First-principles data

[r2SCAN+rVV10] InS (indium(II) sulfide) (P63/mmc): calculated band gap = 1.2 eV; vs experiment: InS (Pnnm): band gap = 1.9 eV (single crystal, 300 K, optical measurements)